Simulation summary

1. Fe2Li2PAs in P4mm, -2.25% strain applied along the [001] axis: DFT (LDA) average DOS within approximately ±0.2 eV of the Fermi level 0.555 states/eV per atom
2. TaSeS, 2D form: DFT-PBE mean nearest-neighbour distance 2.524 Å, vertical distance between the top and bottom atoms 3.232 Å, unit-cell edge length a 3.407 Å, mean distance d_avg of the 6 nearest atoms from the Ta site 2.547 Å
3. SnSiSSe3, 2D form: DFT-PBEsol (remark: doubtful) E_vac − EF 5.50 eV
4. Sr2IrO2S2 in Imm2: MACE-MPA-0 (machine-learned potential) lowest q = 0 optical phonon frequency ν_opt (minus sign if imaginary) -72.05 cm^-1
5. Zr2TaN3 in I4/mmm: WC calculated electronic band gap 0.00 eV
6. Zr2Hf3C2N3 in R3m, biaxial ε∥ = -0.8%, (0001) plane: DFT-PBE calculated electronic band gap 0.00 eV
7. ZrO2 in C2/m: PBEsol+U electron effective mass m* 2.30 m0
8. AlGa3N2As2 in Cmm2, using the Ga3AlN2P2 cell parameters: DFT-PBE average DOS within approximately ±0.2 eV of the Fermi level 0.114 states/eV per atom
9. TaMoS2Te2 in P-6m2: r²SCAN+D3(BJ) unit-cell edge length a 3.404 Å, unit cell dimension c 13.20 Å, density ρ 7.471 g/cm^3, mean nearest-neighbour distance 2.596 Å
10. MgNiV4O8 in Cc: DFT-r2SCAN maximum spin magnetic moment on a single atom 1.800 μB
11. Zn2GaAl3O8 in Cm: DFT-PBE E_form -2.30 eV per atom
12. ZrHfSi2O8 in C222, +0.5% strain applied along the [100] axis: DFT-PBE unit-cell edge length a 5.333 Å, lattice parameter b 9.889 Å, unit cell dimension c 5.297 Å, density ρ 5.395 g/cm^3, mean nearest-neighbour distance 1.845 Å, shortest Zr–neighbor distance in the first coordination shell 2.017 Å
13. TaSe2, 2D form: DFT (LDA) E_vac − EF 5.69 eV
14. alpha-AlCaF5, [001], [010] shear strain component = +1.5%: PBE+D3(BJ) electron effective mass m* 0.57 m0
15. t-HfO2: DFT-PBE V/N 11.3 Å^3/atom [lab value: HfO2 (P21/c): volume 11.53 Å³/atom (diffraction)]
16. orthorhombic Ni2Si, biaxial ε∥ = +1.5%, (001) plane: DFT-PBEsol average DOS within approximately ±0.4 eV of the Fermi level 0.417 states/eV per atom, strain energy Es 4.698 meV atom⁻¹, average in-plane stress (tensile positive) 4.723 GPa